When tetragonal TiPb2O4 in I4/mmm (at 9 GPa) is calculated with HSE06, the a-axis length is 3.827 Å, the lattice parameter c is 12.62 Å, the calculated density is 9.460 g cm⁻³, the average nearest-neighbor distance is 2.082 Å, the minimum first-shell distance around O is 1.913 Å and the longest O bond length in the first coordination shell is 1.969 Å.
When monoclinic BiScBa2O2Te3 in Cm is calculated with PBEsol, the enthalpy of formation is -1.81 eV/atom.
When a 2D sheet of MgCl2 (+0.5% equibiaxial in-plane strain) is calculated with LDA, the calculated smallest valence-to-conduction band gap at the same k-point is 6.022 eV.
When Sn4Zn4Te3Se5 in Cmm2 (Cmm2 order with 25% unlike pairs) is calculated with r2SCAN+rVV10, the average DOS within approximately ±0.4 eV of the Fermi level is 0.101 states/eV per atom.
We ran r2SCAN+SOC on trigonal ScBaO6I in P312 (using the BaGdO6I cell parameters) and found that its calculated smallest valence-to-conduction band gap at the same k-point is 2.497 eV.
In the lab, C22H18N2O2S4 (P21/c) shows a volume of 11.51 Å³/atom (298 K, diffraction). We ran r2SCAN+D3(BJ) on monoclinic C22H18N2O2S4 in P2_1/c and found that its average volume per atom is 10.9 Å³ per atom.
When NaHSe in P4/nmm is calculated with HSE06+D3(BJ), the reflectance R at λ = 589 nm is 9.903 %, the refractive index n (λ = 589 nm) is 1.918, the imaginary part of the refractive index at 589 nm is 0.000, the refractive index n (λ = 193 nm) is 2.477 and the imaginary part of the refractive index at 193 nm is 0.855.
We ran PET-OMat-S (machine-learned potential) on Fe3Te4 in C2/m (remark: not the ground state) and found that its enthalpy of formation is -0.03 eV/atom.